crystal; symmetry; case; theory; remark; result; experiment
WSTe; P-6m2; -; r2SCAN+D3(BJ); -; lowest zone-center optical phonon frequency (negative if imaginary) 24.51 1/cm; -
Ta5WN6; P-6; -; DFT (LDA); -; density of electronic states g(E) within roughly 0.4 eV on either side of the Fermi level 0.288 states/eV per atom; -
clinosafflorite (CoAs2); -; -1% uniaxial deformation along [010]; DFT-r2SCAN; -; cell volume per atom 15.2 Å³ per atom; unstrained CoAs2 (P21/c): volume = 15.42 Å³/atom (diffraction)
InGa3Te2Se2; R3m; (0001) in-plane biaxial strain of +1%, no out-of-plane cell relaxation; HSE06+D3(BJ); -; calculated band gap 0.69 eV; -
LaAg3Al2; P6/mmm; -; HSE12s+SOC; -; density of electronic states g(E) within roughly 0.2 eV on either side of the Fermi level 0.512 states/eV per atom; -
CaCdZn2S4; Amm2; +0.75% uniaxial strain along [100]; r2SCANh; -; calculated band gap 2.81 eV; -
CdZn3S3Se; R3m; on the lattice of MgZn3S3Se; DFT-r2SCAN; -; "lowest zone-center optical phonon frequency (negative if imaginary) 38.74 1/cm; one-third of the trace of the high-frequency dielectric tensor 5.674; directionally averaged long-wavelength refractive index 2.382"; -
Ti2MoPd; Fm-3m; -; PET-OMat-S (machine-learned potential); -; heat of formation -0.38 eV per atom; -
ZrPt2S4Se2; Cm; -; rVV10; doubtful: the cells may differ in a second way, such as a distortion that only some of them made, so their differences needn't come from the stated change; effective mass of electrons 0.67 m_e; -
KLaF4; P4/mmm; on the lattice of RbLaF4; RS-DDH; -; calculated band gap 11.01 eV; -
BaAu; P6_3/mmc; -; r2SCAN+rVV10; -; "density of electronic states g(E) within roughly 0.2 eV on either side of the Fermi level 0.604 states/eV per atom; mean Fermi speed 4.380 10⁵ m/s"; -
KTaO3; Pm-3m; P4mm before relaxation; DFT-HSE06; -; calculated band gap 3.52 eV; band gap = 3.5 eV (powder, diffuse reflectance)
Ba3SrTa2O9; P63/m; -; SevenNet-0 (machine-learned potential); -; heat of formation -3.05 eV per atom; -
ordered In0.25Ga0.75Sb; R3m; -; DFT-PBEsol; without LO-TO splitting; highest-frequency Γ mode without LO–TO splitting 213 1/cm; -
B-Nb2O5; C2/c; -; sX-LDA; -; calculated band gap 3.92 eV; Nb2O5 (orthorhombic, Pbam): band gap = 3.5 eV
TiPd2; I4/mmm; +1% uniaxial deformation along [100]; vdW-DF2; without LO-TO splitting; highest-frequency Γ mode without LO–TO splitting 189 1/cm; -